{"compound": "NbMo₂Al", "space_group": "Ama2", "method": "r²SCAN", "electron-phonon coupling parameter": 0.642, "mean free path of electrons at room temperature [nm]": 2.345}
{"compound": "ferroelectric LiTaO3", "space_group": "R3c", "system": "+4.5% biaxial strain in the (0001) plane, other dimensions held", "method": "DD-r2SCANH", "calculated bandgap energy [eV]": 5.74, "experiment": "unstrained LiTaO3 (R3c): band gap = 4.8 eV (powder, UV-vis diffuse reflectance)"}
{"compound": "ordered Sr₀.₅Ca₀.₅Mn₂P₂", "space_group": "Cmmm", "method": "TASK", "near-Fermi-level density of states (DOS, window half-width ≈ 0.4 eV) [states/eV per atom]": 0.574, "degree of spin polarisation around EF [%]": 2.05, "highest spin magnetic moment among all atomic sites [Bohr magnetons]": 3.010}
{"compound": "TiNb₂Mo₃", "space_group": "Cmm2", "system": "+1.2% (100) biaxial strain", "method": "TPSS", "near-Fermi-level density of states (DOS, window half-width ≈ 0.2 eV) [states/eV per atom]": 1.055}
{"compound": "ordered Mg₀.₇₅Cd₀.₂₅PtIn", "space_group": "P4̄3m", "method": "PET-OMAD-S (machine-learned potential)", "bulk modulus B0 [GPa]": 89}
{"compound": "ZrHfGe2Sb2", "space_group": "P4mm", "method": "GGA-PBEsol", "C33 [GPa]": 223.9, "C44 [GPa]": 87.25, "direction-averaged Drude plasma frequency [eV]": 4.432, "ab-plane unscreened plasma frequency [eV]": 5.143, "ρ × λ (directional average) [10⁻¹⁶ Ω m²]": 18.17, "bulk resistivity × MFP, basal plane [10⁻¹⁶ Ω m²]": 13.55}
{"compound": "ZrCuIn₅", "space_group": "P4/mmm", "method": "HSE", "calculated bandgap energy [eV]": 0.00}
{"compound": "Rb₂SCl₆", "space_group": "Fm3̄m", "system": "uniaxially strained by -0.5% along [111]", "method": "B1WC", "calculated bandgap energy [eV]": 3.03}
{"compound": "BaRuZnGe₂", "space_group": "I4̄m2", "method": "r²SCAN", "near-Fermi-level density of states (DOS, window half-width ≈ 0.2 eV) [states/eV per atom]": 0.571, "direction-averaged Drude plasma frequency [eV]": 3.895, "ab-plane unscreened plasma frequency [eV]": 4.607, "Drude plasma frequency for light polarized along c [eV]": 1.752, "ρ × λ (directional average) [10⁻¹⁶ Ω m²]": 16.68, "bulk resistivity × MFP, basal plane [10⁻¹⁶ Ω m²]": 12.28}
{"compound": "ordered Mg₀.₄Cd₀.₆S", "space_group": "Imm2", "system": "+1% (100) biaxial strain", "method": "GGA-PBEsol", "volume per atom [Å³ per atom]": 24.0}
{"compound": "Na2PbGeTe4", "space_group": "I-42m", "method": "DFT-LDA", "ΔHf [eV per atom]": -0.45}
{"compound": "Mg2Zn3STe4", "space_group": "R3m", "method": "HSE", "calculated minimum direct energy gap [eV]": 2.127}